First-principles data

1. CoAg2Cu [R3m], -3% uniaxial strain along [0001]: DFT-PBE mean density of states in a window of roughly ±0.2 eV centred on EF 0.730 states/eV per atom, ⟨vF⟩ 4.023 10⁵ m/s, spin polarization near the Fermi level -59.17 %, largest atomic spin magnetic moment 1.729 μ_B, total energy per atom referenced to zero strain 6.643 meV per atom, σ (uniaxial, tension positive) -4.755 GPa
2. NaLaHf2Te6 [Amm2]: RPBE mean density of states in a window of roughly ±0.2 eV centred on EF 0.130 states/eV per atom
3. TaNbSi2 [R-3m, No. 166]: TPSS mean density of states in a window of roughly ±0.2 eV centred on EF 0.630 states/eV per atom, ⟨vF⟩ 4.910 10⁵ m/s
4. HfTi2IrSi4 [Pm, No. 6], +2.4% biaxial strain in (001), no Poisson relaxation: SCAN mean density of states in a window of roughly ±0.2 eV centred on EF 0.479 states/eV per atom
5. HfTa2C3 [I4/mmm, No. 139], +1.6% uniaxial deformation along [100], cell otherwise fixed: DFT-PBEsol mean density of states in a window of roughly ±0.2 eV centred on EF 0.290 states/eV per atom, total energy per atom referenced to zero strain 5.016 meV per atom, σ (uniaxial, tension positive) 8.714 GPa
6. AuYH4 [Cmmm, No. 65], P = 4.5 GPa: DFT-PBEsol mean density of states in a window of roughly ±0.2 eV centred on EF 0.095 states/eV per atom
7. D022 NbPd3 [I4/mmm], -1.2% biaxial strain in the (100) plane: DFT-PBEsol mean density of states in a window of roughly ±0.2 eV centred on EF 0.463 states/eV per atom, ⟨vF⟩ 4.588 10⁵ m/s, total energy per atom referenced to zero strain 4.070 meV per atom, average in-plane stress (σxx + σyy)/2 (tensile > 0) -3.538 GPa
8. beta-Co, initial space group Fmmm, No. 69: DFT (LDA) mean density of states in a window of roughly ±0.2 eV centred on EF 1.165 states/eV per atom, ⟨vF⟩ 3.669 10⁵ m/s, spin polarization near the Fermi level -66.08 %, largest atomic spin magnetic moment 1.601 μ_B, ΔE vs. BCC -117.4 meV per atom; vs experiment: Co (cubic close-packed (fcc), nanocrystalline, Fm-3m): ordered moment 1.8 μB (film, 21.6 nm, for Co, 300 K, SQUID magnetometry)